Calculated properties

YPt2B2 (yttrium platinum boride) (space group C2/c, No. 15) by DFT (r2SCAN) => heat of formation -0.83 eV/atom
Ni5SiS2 (space group I4/mmm, No. 139) by r²SCAN+rVV10 => worst-axis resistivity scaling figure of merit ρ_0 × λ 240 ×10⁻¹⁶ Ω m²
Tl6SI4 (space group P4/mnc, No. 128) by r²SCAN+rVV10 => heat of formation -0.65 eV/atom; vs measured: formation enthalpy = -595 kJ/mol, or -0.561 eV per atom (at 298 K, by electromotive force measurements)
Au6ZnGe2 (gold zinc germanide) (space group C2/m, No. 12) by DFT (r2SCAN) => gold 5d density of states at the Fermi energy per eV per gold atom 0.096, zinc 3d density of states at the Fermi energy per eV per zinc atom 0.007, germanium 4s density of states at the Fermi energy per eV per germanium atom 0.079, germanium 4p density of states at the Fermi energy per eV per germanium atom 0.49